Task: estimate the DFT-PBEsol result for Ga$_2$BAl$_3$N$_6$ [P31m, No. 157] (+1% biaxial strain in the (0001) plane).
Answer: unit-cell parameter a 5.330 Å, unit-cell edge length c 4.874 Å, mass density 4.366 g/cm³, mean nearest-neighbor separation 1.779 Å, d$_{min}$(Ga–first shell) 1.950 Å and longest Ga bond length in the first coordination shell 1.993 Å

Task: estimate the DFT-PBEsol result for ordered Mg$_{0.625}$Zn$_{0.375}$O [R3m, No. 160].
Answer: unit-cell parameter a 2.997 Å, unit-cell edge length c 58.55 Å, mass density 4.875 g/cm³, mean nearest-neighbor separation 2.111 Å, d$_{min}$(Mg–first shell) 2.098 Å and longest Mg bond length in the first coordination shell 2.114 Å

Task: estimate the DFT-PBE result for MoFeAs$_8$ (molybdenum iron arsenide) [P-31c, No. 163].
Answer: unit-cell parameter a 6.639 Å and unit-cell edge length c 9.465 Å

Q: What does DFT-PBE give for PtNi$_3$Ge$_2$Si$_2$ [Pm, No. 6] (-4.5% uniaxial strain along [001])?
A: The unit-cell parameter a is 5.390 Å, the lattice parameter b is 3.571 Å, the unit-cell edge length c is 5.655 Å, the mass density is 8.734 g/cm³, the mean nearest-neighbor separation is 2.350 Å and the d$_{min}$(Ni–first shell) is 2.319 Å.

Q: What does DFT (LDA) give for Cd$_6$ZnS$_7$ (cadmium zinc sulfide) [I-4m2, No. 119]?
A: The unit-cell parameter a is 4.022 Å, the unit-cell edge length c is 40.18 Å, the mass density is 4.926 g/cm³ and the mean nearest-neighbor separation is 2.460 Å.

Task: estimate the DFT-PBE result for Ga$_7$P$_4$As$_2$Sb [R3m, No. 160].
Answer: unit-cell parameter a 4.013 Å, unit-cell edge length c 68.94 Å, mass density 4.578 g/cm³, mean nearest-neighbor separation 2.422 Å, d$_{min}$(Sb–first shell) 2.571 Å and longest Sb bond length in the first coordination shell 2.677 Å

Task: estimate the DFT-PBEsol result for cubic BAs.
Answer: unit-cell parameter a 4.778 Å, mass density 5.222 g/cm³, mean nearest-neighbor separation 2.069 Å, d$_{min}$(As–first shell) 2.069 Å and longest As bond length in the first coordination shell 2.069 Å
In experiments on BAs (F-43m), a = 4.777 Å (cubic, 298 K) and the density is 5.22 g/cm³ (zincblende, 300 K).

Task: estimate the DFT-PBEsol result for RuNiSi$_2$ (ruthenium nickel silicide) [P2$_1$, No. 4] (+1.6% uniaxial strain along [001]).
Answer: unit-cell parameter a 4.542 Å, lattice parameter b 4.575 Å, unit-cell edge length c 4.633 Å, mass density 7.450 g/cm³, mean nearest-neighbor separation 2.374 Å and d$_{min}$(Si–first shell) 2.361 Å

Q: What does DFT-PBE give for BaPSe$_3$ [P2$_1$/c, No. 14]?
A: The unit-cell parameter a is 7.136 Å, the lattice parameter b is 8.136 Å, the unit-cell edge length c is 12.48 Å, the mass density is 4.469 g/cm³, the mean nearest-neighbor separation is 2.436 Å and the conventional unit-cell parameter β is 123.8 degrees.
Measurements on it find a = 7.046 Å (single crystal, single-crystal X-ray diffraction, on the paper's own axes).

Q: What does PBE+U give for RbNa7Ni2O6 [C2/m]?
A: The unit-cell parameter a is 10.94 Å, the lattice parameter b is 4.375 Å, the unit-cell edge length c is 10.80 Å and the conventional unit-cell parameter β is 91.30 degrees.

Q: What does PBE+U give for Mg$_4$Fe$_2$O$_7$ (magnesium iron oxide) [Cmce, No. 64]?
A: The unit-cell parameter a is 11.71 Å, the lattice parameter b is 5.471 Å and the unit-cell edge length c is 8.666 Å.

Q: What does DFT-PBEsol give for Cu10Hg2Sb4S13 [I-42m] (-1% biaxial strain in the (001) plane)?
A: The unit-cell parameter a is 10.18 Å, the unit-cell edge length c is 10.79 Å, the mass density is 5.759 g/cm³, the mean nearest-neighbor separation is 2.292 Å, the d$_{min}$(Cu–first shell) is 2.221 Å and the longest Cu bond length in the first coordination shell is 2.282 Å.

Q: What does DFT-PBEsol give for a free-standing 2D crystal of GeSb$_2$Te$_4$?
A: The unit-cell parameter a is 4.192 Å, the mean nearest-neighbor separation is 2.951 Å, the out-of-plane distance between the outermost atoms is 10.94 Å, the d$_{min}$(Ge–first shell) is 2.799 Å and the longest Ge bond length in the first coordination shell is 2.799 Å.

Q: What does DFT-PBE give for HfV3Si4 [Pmm2]?
A: The unit-cell parameter a is 3.161 Å, the lattice parameter b is 7.870 Å, the unit-cell edge length c is 4.645 Å, the mass density is 6.374 g/cm³, the mean nearest-neighbor separation is 2.554 Å and the d$_{min}$(V–first shell) is 2.509 Å.

Task: estimate the DFT-PBEsol result for ordered In$_{0.4}$Ga$_{0.6}$P [R3m, No. 160] (at 4 GPa).
Answer: unit-cell parameter a 3.902 Å, unit-cell edge length c 48.12 Å, mass density 4.661 g/cm³, mean nearest-neighbor separation 2.365 Å, d$_{min}$(In–first shell) 2.451 Å and longest In bond length in the first coordination shell 2.499 Å

Q: What does DFT-PBE give for MnFe2 [P-3m1] (+1.5% biaxial strain in the (0001) plane)?
A: The unit-cell parameter a is 4.072 Å, the unit-cell edge length c is 2.407 Å, the mass density is 8.006 g/cm³, the mean nearest-neighbor separation is 2.407 Å, the d$_{min}$(Mn–first shell) is 2.407 Å and the longest Mn bond length in the first coordination shell is 2.485 Å.